TaMnP (Pnma): theory against experiment

Néel temperature. Calculations give 721 K with r²SCAN. Measurements give 242 K (by electrical resistivity, the higher of two crystals, the other at 225 K).